C8H2O3Br2 (P-1): theory against experiment

Volume: calculated: r2SCAN+rVV10 13.51 Å³/atom | experiment: 14.32 Å³/atom (297 K, diffraction)